Computed values

SevenNet-l3i5+D3(BJ) (machine-learned potential) predicts that hexagonal ordered In0.5Ga0.5S [P-6m2] (+3% uniaxial strain along [0001]) has a volume of 24.6 Å³/atom.

PET-OMat-S (machine-learned potential) gives rhombohedral AgSbTe2 [R3m] a volume of 37.1 Å³/atom. When AgSbTe2 (P4/mmm) is measured, the volume is 27.91 Å³/atom (293 K, diffraction).